r2SCAN meta-GGA run on orthorhombic GdPt (Pnma, #62) finished: magnetic moment per atom = 3.6 μB per atom [observed: saturation moment per atom = 3.35 μB (polycrystal, 4.2 K, spontaneous magnetization)]
r2SCAN meta-GGA run on tetragonal LiRhIrGa₄ (P4/mmm, #123) finished: magnetic moment per atom = 0.0 μB per atom